Calculated properties

Formula & Space group & Case & Functional & Result & experimental value \\
\hline
antifluorite Li₂Se & - & - & BEEF-vdW, with its ensemble's spread & ΔH_f -1.29 eV/atom & formation enthalpy -434.1 kJ/mol (298 K, average of two measurements, calorimetry) \\
orthorhombic Ba₂SiO₄ & Pnma, no. 62 & - & HSE06+D3 & average volume per atom 15.4 Å³/atom & volume 15.84 Å³/atom (diffraction) \\
farringtonite Mg3(PO4)2 & P21/c & on the r2SCAN structure & RPA & ΔH_f -2.88 eV/atom & formation enthalpy -3780.7 kJ/mol, or -3.0142 eV/atom (298 K) \\
Cs₅P₅Se₁₂ & P4̄, no. 81 & - & LAK & a-axis length 14.256 Å; cell length c 7.631 Å & a = 13.968, c = 7.546 Å (292 K, diffraction) \\
MnGeAs2 & I-42d & on the r2SCAN structure & CAM-B3LYP & computed band gap 4.16 eV & - \\
zinc-blende GaN & - & - & RPBE & average volume per atom 12.0 Å³/atom & GaN (P63mc): volume 11.52 Å³/atom (diffraction) \\
BaHgS2 & Pmc21 & on the r2SCAN+rVV10 structure & HSE06 hybrid DFT & computed minimum vertical gap between the valence and conduction bands 2.04 eV & - \\
layered LiCoO₂ & R3̄m, no. 166 & - & AM05 & bulk modulus K 153 GPa & bulk modulus 141 GPa (layered rhombohedral (O3), powder, 300 K, high-pressure synchrotron XRD) \\
C15 HfCo₂ & - & - & revTPSS & local spin moment on Hf 0.12 Bohr magnetons; local spin moment on Co 0.80 Bohr magnetons & - \\
CaGa₂O₄ (calcium gallium oxide) & Pna2₁, no. 33 & - & HSE06+D3 & ε_s 11.3 & CaGa2O4 (phase not stated): static permittivity 10.6 (ceramic, at microwave frequency, sintered at 1275 C) \\
CdI2-type MgI2 & P-3m1 & - & vdW-DF3-opt2 & average volume per atom 33.8 Å³/atom & volume 34.18 Å³/atom (150 K, diffraction) \\
SrIn2O4 & Pnma & - & HSE06 hybrid DFT & computed band gap 3.51 eV & band gap 3.6 eV (tunnel structure) \\